With GGA-PBEsol, we obtain for Ga2Ir (space group Immm, #71) a cell volume per atom of 16.8 Å³/atom. Experiment gives Ga2Ir (Cmcm) a volume of 15.32 Å³/atom (diffraction). Calculations on SnMoTe4 (space group P-6m2) with HSE06 hybrid DFT (remark: doubtful: it includes the strain energy of another functional's geometry) yield a ΔH_f of -0.05 eV atom⁻¹.